First-principles data

In the lab, Y (P63/mmc) shows a volume of 33.01 Å³/atom (diffraction). When hcp yttrium is calculated with GGA-PBE, the volume is 32.7 Å³/atom.